Calculated properties

At the r²SCAN level, Zn$_{11}$Sc$_3$ [Immm] shows a volume of 16.0 Å³ per atom.
At the r2SCAN+rVV10 level, Cs6BrCl5 [C2/m] shows a volume of 42.4 Å³ per atom.
According to r2SCAN+rVV10, NaFr$_4$Br$_5$ [I4] has a volume of 44.7 Å³ per atom.
According to r²SCAN, In$_2$TiMg$_5$ [Amm2] has a volume of 21.2 Å³ per atom.
At the r2SCAN+rVV10 level, spinel magnesium indium selenide shows a volume of 25.7 Å³ per atom.
According to r²SCAN, Mn$_2$Ac$_2$As$_2$O$_3$ [I4/mmm] has a volume of 18.4 Å³ per atom.
According to r²SCAN, RuLaC$_2$ [Cmcm] has a volume of 14.3 Å³ per atom.
At the r²SCAN level, CsKB$_2$F$_8$ [R-3m] shows a volume of 15.5 Å³ per atom.
According to r²SCAN, Sn$_2$CuS$_4$ [Fd-3m] has a volume of 21.2 Å³ per atom.
At the r2SCAN+rVV10 level, CuErBaSe$_3$ [Cmcm] shows a volume of 25.0 Å³ per atom.
According to r²SCAN, HfInCuS$_3$ [Cmcm] has a volume of 21.0 Å³ per atom.
At the r²SCAN level, AuCa$_2$Sr [Pnma] shows a volume of 35.2 Å³ per atom.
According to r2SCAN+U, La4CuNiO8 [C2/m] has a volume of 13.6 Å³ per atom.
At the r2SCAN+rVV10 level, U$_2$CeNa$_3$Se$_6$ [C2/m] shows a volume of 26.9 Å³ per atom.
At the r²SCAN level, InAg$_3$ [Pmm2] shows a volume of 18.4 Å³ per atom. Experiment gives InAg3 (Pm-3m) a volume of 17.79 Å³/atom (diffraction).
At the r²SCAN level, K3PdF6 [P21/c] shows a volume of 17.1 Å³ per atom.
According to r²SCAN, InZn$_3$Pt$_4$Ba$_2$ [P-4m2] has a volume of 21.4 Å³ per atom.
According to r²SCAN, SnGaPtCa [Cmc2$_1$] has a volume of 20.8 Å³ per atom.
According to r2SCAN+rVV10, La$_5$BaTe$_8$ [I-4] has a volume of 33.2 Å³ per atom.
At the r²SCAN level, CaSO4 [I41/amd] shows a volume of 12.4 Å³ per atom. Experimentally, CaSO4 (Cmcm) has a volume of 12.73 Å³/atom (diffraction).
At the r2SCAN+rVV10 level, HgPrCsSe$_3$ [Cmcm] shows a volume of 32.5 Å³ per atom. As measured, it has a volume of 31.99 Å³/atom (153 K, diffraction).
At the r²SCAN level, zirconium monoboride [Pnma] shows a volume of 13.6 Å³ per atom.
At the r²SCAN level, Ga$_3$TlRb$_2$F$_{12}$ [R-3m] shows a volume of 15.7 Å³ per atom.
According to r2SCAN+rVV10, Sn$_2$SBrCl [P2/c] has a volume of 29.9 Å³ per atom.